Calculations on tetragonal PtNi2CuRu4 (space group P4mm, No. 99) with vdW-DF-cx yield a calculated band-gap energy of 0.00 eV. With PBEsol, we obtain for RhCo3P (space group Pm-3m) a mean atomic volume of 13.2 Å³ per atom. With HSE06, we obtain for tetragonal Cu2GaMnSe4 (space group I-42m, No. 121) a calculated band-gap energy of 0.00 eV. With PBEsol, we obtain for tetragonal yttrium niobate (space group I41/a, No. 88) ((001) plane strained biaxially by +2%) (remark: doubtful) a hole effective mass (harmonic mean over directions) of 1.805 mₑ. In experiments on Ca3V2O8 (R3c), the band gap is 3.55 eV (powder, UV-vis diffuse reflectance). With evGW@r2SCAN, we obtain for monoclinic calcium orthovanadate (space group C2/m, No. 12) a calculated band-gap energy of 7.01 eV. With AM05, we obtain for trigonal Co2PtNi3 (space group P3m1, No. 156) ((0001) plane strained biaxially by -1.2%) a magnetic moment of 0.93 μB per atom. With BEEF-vdW, we obtain for tetragonal V2FePt9 (space group P4/mmm, No. 123) a magnetic moment of 0.56 μB per atom. With r2SCAN-L, we obtain for trigonal W2MoSiC4 (space group P3m1, No. 156) ((0001) plane strained biaxially by -3%) a N(E) within ~0.4 eV of EF of 0.484 states/eV per atom.